compound & symmetry & system & method & remark & result & measured \\
\hline
Mn2FeCo & Amm2 & 1 + 1 superlattice & r2SCAN meta-GGA & - & volume 10.2 Å³ per atom & - \\
Pb1 S3 Th1 & P2₁/m & - & MACE-MPA-0+D3(BJ) (machine-learned potential) & - & bulk modulus B_0 63 GPa & - \\
AlB2-type vanadium diboride & - & - & HSE06 hybrid DFT & - & enthalpy of formation -0.81 eV atom⁻¹ & formation enthalpy = -203.67 kJ/mol (298 K) \\
Li4ReWS6 & R-3 & 1 + 1 superlattice & DFT-LDA & doubtful: it includes the strain energy of another functional's geometry & enthalpy of formation -0.93 eV atom⁻¹ & - \\
ZrNi2SiGe & I4mm & 1 + 1 superlattice & r2SCAN-L & - & D(E) averaged from about 0.4 eV below to about 0.4 eV above E_F 0.624 states/eV per atom & - \\
Re1 S1 Te1 & F-43m & - & r2SCAN meta-GGA & - & theoretical E_gap 0.23 eV & - \\
MnSeS & P3m1 & 1 + 1 superlattice & r2SCAN+rVV10 & - & net spin moment 1.00 μB per atom & - \\
Mo1 Ru2 Si2 Ta1 & Pmm2 & (2,2) superlattice & HSE06 hybrid DFT & - & D(E) averaged from about 0.4 eV below to about 0.4 eV above E_F 0.315 states/eV per atom & - \\
CaMnAsH & P4/nmm & - & r2SCAN meta-GGA & - & net spin moment 0.57 μB per atom & - \\
TaSe₂ (tantalum(IV) selenide) & R-3m & - & rev-vdW-DF2 & - & volume 22.3 Å³ per atom & TaSe2 (P63/mmc): volume = 21.58 Å³/atom (diffraction) \\
Cu1 Mo1 Nb1 Ti1 & Pmmm & (1,1) superlattice & r2SCAN meta-GGA & - & enthalpy of formation -0.07 eV atom⁻¹ & - \\
Ti1 V3 & P4/nmm & - & r2SCAN+D3(BJ) & - & volume 13.9 Å³ per atom & - \\
Al2Se3 & Imm2 & - & HSE06 hybrid DFT & - & volume 25.5 Å³ per atom & Al2Se3 (Cc): volume = 24.63 Å³/atom (diffraction) \\
tetragonal Mo2B & I4/mcm & - & TM & doubtful: it includes the strain energy of another functional's geometry & enthalpy of formation -0.38 eV atom⁻¹ & formation enthalpy = -25.5 kcal/mol (298 K) \\
Ge1 Ni1 V1 & P-6m2 & - & DFT-LDA & - & theoretical E_gap 0.00 eV & - \\
YNi2SiGe & P4/nmm & 1 + 1 superlattice & MACE-MPA-0 (machine-learned potential) & - & volume 15.5 Å³ per atom & - \\
K6 O1 Se2 & P-3m1 & - & r2SCAN meta-GGA & - & harmonic mean of the directional hole effective masses 1.652 m0; median of the optical transition energies 6.094 eV & - \\
Au1 C2 Rb1 & P4/mmm & - & r2SCAN meta-GGA & - & unit-cell parameter a 4.494 Å; c-axis length 5.193 Å; density 4.852 g/cc; mean NN distance 1.924 Å & - \\
MnRh & Pm-3m & - & MACE-MPA-0 (machine-learned potential) & - & volume 14.2 Å³ per atom & volume = 14.10 Å³/atom (diffraction) \\
cubic strontium titanium oxide & Pm-3m & - & DD-r2SCANH & - & strong-absorption edge at α = 10 × 10⁴ cm⁻¹ 4.275 eV; reflectivity at 589 nm 15.02 %; refractive index n (λ = 589 nm) 2.265; extinction coefficient k at 589 nm 0.000; refractive index n (λ = 193 nm) 2.007; extinction coefficient k at 193 nm 1.555 & refractive index = 2.41 (cubic, mean index) \\
Ir1 Ru3 & P6₃/mmc & - & vdW-DF-C09 & - & D(E) averaged from about 0.4 eV below to about 0.4 eV above E_F 0.859 states/eV per atom & - \\
C1 Sc3 & R-3m & - & LDA (VWN) & - & D(E) averaged from about 0.4 eV below to about 0.4 eV above E_F 1.181 states/eV per atom & - \\
Pb1 Sn1 Ti6 & F4₁32 & (2,2) superlattice & HSE03 & - & D(E) averaged from about 0.4 eV below to about 0.4 eV above E_F 1.047 states/eV per atom & - \\
Cu2 Hg1 S4 Sb1 & I-42m & - & HSE06 hybrid DFT & doubtful: the average over energy may be far from the value at the Fermi level itself, and can even change the other way & D(E) averaged from about 0.4 eV below to about 0.4 eV above E_F 0.264 states/eV per atom & - \\
Ba6SnGeO2 & P4/mmm & 1 + 1 superlattice & BLYP+D3 & doubtful: it includes the strain energy of another functional's geometry & enthalpy of formation -1.65 eV atom⁻¹ & - \\
Ca1 Si4 U1 & Pmma & (2,2) superlattice & r2SCAN meta-GGA & not the ground state; doubtful: it relaxed to a cell whose proportions differ from the given one's by over 8% & D(E) averaged from about 0.4 eV below to about 0.4 eV above E_F 0.634 states/eV per atom; spin polarization near the Fermi level 27.35 %; largest atomic spin magnetic moment 2.331 Bohr magnetons & - \\
Ca2 In1 Ir1 Pd1 & Pmmn & (2,2) superlattice & GGA-PBEsol & - & theoretical E_gap 0.00 eV & - \\
Ge1 Ni2 Pd2 Si1 & P4/mmm & (2,2) superlattice & r2SCAN meta-GGA & - & volume 14.3 Å³ per atom & - \\
Ba1 Cu1 Sb1 & P6₃/mmc & - & SOGGA & - & bulk modulus B_0 52 GPa & - \\
Al1 Co1 Mn2 Sc2 & C2/m & - & rMS-RPBEl & doubtful: it includes the strain energy of another functional's geometry & enthalpy of formation -0.20 eV atom⁻¹ & - \\
HfTiInAl & P4mm & - & PET-OMat-S (machine-learned potential) & - & bulk modulus B_0 99 GPa & - \\
Cd1 Zr3 & I4/mmm & - & LAK & - & theoretical E_gap 0.00 eV & - \\